DFT results

MgZnF4 (I41md) / LDA / ΔE_mix vs. P42/mnm MgF2 and P42/mnm ZnF2 7.044 meV/atom
Si2CGe (P3m1), neutral Si-on-Ge antisite (site 2 of 2), 32-atom cell, from the pure elements / PBE (remark: doubtful: it includes the strain energy of another functional's geometry) / energy of formation -0.41 eV
Ge2SiP3 (Cm) / PBE+D3(BJ) / mean interlayer spacing ⟨d⟩ 6.094 Å
Al5GaAs4Sb2 (Cm) / PET-OMat-S (machine-learned potential) / longitudinal sound speed in the polycrystalline material 5.130 km/s / polycrystalline shear wave velocity 2.960 km/s / Debye temperature ΘD from the average sound velocity 331.9 K
Sr4BiSb (100) (I4mm), d_slab = 5.0 Å / PBEsol / calculated VBM–CBM gap 0.16 eV
hcp lead (0001) (P63/mmc), d_slab = 11.9 Å / PBE / nearest-neighbor distance averaged over all atoms 3.440 Å / slab thickness d between the centres of the outermost atoms 8.723 Å / shortest interatomic distance 3.440 Å
ScAlN2 (C2/m) / SevenNet-l3i5 (machine-learned potential) / average volume per atom 10.1 A^3/atom
NaBa2O6Cl (Fm-3m) / PBEsol / formation enthalpy -1.38 eV per atom
Al2AsP (Pmc21) / PBEsol / lattice parameter a 3.934 Å / unit-cell edge length b 6.813 Å / c lattice constant 6.460 Å / crystallographic density Dx 3.066 g/cm³ / nearest-neighbor distance averaged over all atoms 2.391 Å / shortest interatomic distance 2.369 Å
In3PAs2 (Pmm2) / SevenNet-l3i5 (machine-learned potential) / formation enthalpy -0.24 eV per atom
CoPtRhCuAl8 (Cmmm) / SCAN (remark: doubtful: it includes the strain energy of another functional's geometry) / ΔE_mix vs. Cmmm CoRh2CuAl8 and Cmmm CoPt2CuAl8 3.983 meV/atom
MgTa2O6 (magnesium tantalate) (P42/mnm), (001) facet, d_slab = 18.4 Å / PBEsol / ionization potential (IP) 7.45 eV
NbWB2 (Amm2), (010) surface, 6.4 Å film / MACE-MPA-0 (machine-learned potential) / surface energy per unit area 3.25 J m⁻²
MgCu2O4 (C2/c), neutral Cu-on-Mg antisite, 28-atom cell, from the pure elements / PBE / energy of formation 4.96 eV
Al5PAs4 (Imm2), (100) surface, 8.0 Å film / HSE06@PBE / CBM depth below vacuum 3.93 eV
Al4As3Sb (R3m), P substituting for As (site 2 of 3), 1 in 12 / MACE-MPA-0 (machine-learned potential) / substitution energy E_sub -0.17 eV
Li2TaNbO6 (11-20) (R-3), d_slab = 5.2 Å / PBEsol / CBM depth below vacuum 3.55 eV
baddeleyite-type hafnium oxide (001), d_slab = 10.4 Å / HSE06@PBE / CBM depth below vacuum 2.77 eV; vs expt.: HfO2 (phase not stated): electron affinity = 2.7 eV
Pt2Si3 (0001) (P63/mmc), d_slab = 18.1 Å / PBE / nearest-neighbor distance averaged over all atoms 2.460 Å / slab thickness d between the centres of the outermost atoms 16.15 Å / shortest interatomic distance 2.367 Å
ZnSnSb2 (zinc tin antimonide) (I-42d) / PBEsol / lattice parameter a 6.277 Å / c lattice constant 12.62 Å / crystallographic density Dx 5.713 g/cm³ / nearest-neighbor distance averaged over all atoms 2.676 Å / shortest interatomic distance 2.625 Å; vs expt.: a = 6.273, c = 12.546 Å (chalcopyrite, 298 K), density = 5.752 g/cm³ (chalcopyrite, X-ray)
SnGe3S4 (Pm), neutral vacancy on the S sublattice (site 1 of 4), 32 atoms/cell / HSE06@PBE / calculated widest DOS gap near the Fermi level EF 1.176 eV / calculated HOMO-LUMO energy gap ΔEHL 1.176 eV; vs expt.: Ge0.75Sn0.25S (Pnma): band gap = 1.4 eV (nanostructure, diffuse reflectance)
beta-dichromium nitride (P-31m), C substituting for N (site 1 of 2), on 1 of 9 sublattice sites / PBEsol / electronic DOS in a window of about ±0.4 eV centered on the Fermi energy 1.040 states/eV per atom
CoNiSi4 (Pmmn), (100) surface, 3.8 Å film / MACE-MPA-0 (machine-learned potential) / surface energy per unit area 1.46 J m⁻²
γ-indium monoselenide / PBE+D3(BJ) / hole effective mass (harmonic mean over directions) 0.104 m_e; vs expt.: hole mass = 0.73 m_e (γ, in the basal plane, photoluminescence)